{"compound": "TiCsTe2", "space_group": "C2/c, monoclinic", "system": "(0 0 1) surface, 11.8 Å thick film", "method": "HSE06 hybrid DFT", "VBM depth below vacuum [eV]": 5.09}
{"compound": "PdBaSi3", "space_group": "I4mm, tetragonal", "method": "DFT (PBEsol)", "electronic DOS in a window of about ±0.4 eV centered on the Fermi energy [states/eV per atom]": 0.331}
{"compound": "Al5Ni4Ru", "space_group": "C2/m, monoclinic", "system": "(1 0 0) surface, 11.8 Å thick film", "method": "DFT (PBEsol)", "work function φ [eV]": 4.38}
{"compound": "Ti3Sb", "space_group": "I4/mcm, tetragonal", "system": "(1 0 1) surface, 9.3 Å thick film", "method": "r2SCAN meta-GGA", "work function φ [eV]": 3.65}
{"compound": "Cu2CdSnTe4", "space_group": "I-42m", "system": "In substituting for Cd, 1 in 4", "method": "MACE-MPA-0 (machine-learned potential)", "substitutional energy [eV]": 0.24}
{"compound": "SnSe (tin monoselenide)", "space_group": "P21/m, monoclinic", "system": "2D sheet, thickness of 4 layers", "method": "HSE06 hybrid DFT", "remark": "doubtful: the cells may differ in a second way, such as a distortion that only some of them made, so their differences needn't come from the stated change", "electron affinity χ [eV]": 3.47, "observed": "SnSe (orthorhombic (GeS-type, Pnma)): electron affinity 4.03 eV ((100) face, photoemission plus optical absorption)"}
{"compound": "AgLa3SiSe7", "space_group": "P63, hexagonal", "system": "As_Se defect (site 1 of 3), substitution level 1/28", "method": "r2SCAN meta-GGA", "total spin magnetic moment of the cell [μ_B]": 1, "largest local magnetic moment (spin contribution) [μ_B]": 0.258}
{"compound": "GaScO3", "space_group": "P63cm, hexagonal", "method": "HSE06 hybrid DFT", "formation energy from the elements [eV per atom]": -2.89}
{"compound": "SnBe2SiP4", "space_group": "I-4, tetragonal", "system": "Au_Be defect (site 1 of 2), substitution level 1/10", "method": "HSE06 hybrid DFT", "theoretical largest energy gap near the Fermi level [eV]": 0.977, "theoretical HOMO-LUMO gap [eV]": 0.000, "total spin magnetic moment of the cell [μ_B]": 1, "largest local magnetic moment (spin contribution) [μ_B]": 0.123}
{"compound": "Zn5Ag2Ni", "space_group": "I4/mmm, tetragonal", "system": "(1 0 0) surface, 6.0 Å thick film", "method": "r2SCAN meta-GGA", "average distance from each atom to its closest neighbor [Å]": 2.536, "film thickness measured between the outermost atomic centers [Å]": 4.569, "minimum distance between any two atoms [Å]": 2.415}
{"compound": "ordered Ta0.5Nb0.5P", "space_group": "Pc, monoclinic", "system": "neutral V_Nb defect (site 2 of 2), relative to the pure elements, supercell of 32 atoms", "method": "r2SCAN meta-GGA", "energy of formation [eV]": 4.76}
{"compound": "Zn2SnSe4", "space_group": "P-42m", "system": "neutral Zn-on-Sn antisite, 28-atom cell, from the pure elements", "method": "r2SCAN meta-GGA", "energy of formation [eV]": 1.48}
{"compound": "Sn2AgLa2", "system": "(100)-oriented film, ~8 Å thick, indexed on the ordered crystal's axes, outermost La replaced by Y", "method": "HSE06 hybrid DFT", "electronic DOS in a window of about ±0.2 eV centered on the Fermi energy [states/eV per atom]": 0.498}
{"compound": "Cu5ScY4", "space_group": "P4/mmm, tetragonal", "method": "DFT (PBEsol)", "lowest zone-center optical phonon frequency (negative if imaginary) [cm⁻¹]": 48.40}
{"compound": "Pd4Cu", "space_group": "I4/mmm", "method": "r2SCAN meta-GGA", "lattice constant a [Å]": 2.748, "lattice constant c [Å]": 18.87}
{"compound": "Al2GaSc2N5", "space_group": "R-3m, rhombohedral", "system": "neutral Sc_Al defect, 40-atom simulation cell", "method": "r2SCAN meta-GGA", "mean outward relaxation of the nearest neighbours around the defect [Å]": 0.076, "maximum host-atom displacement [Å]": 0.088}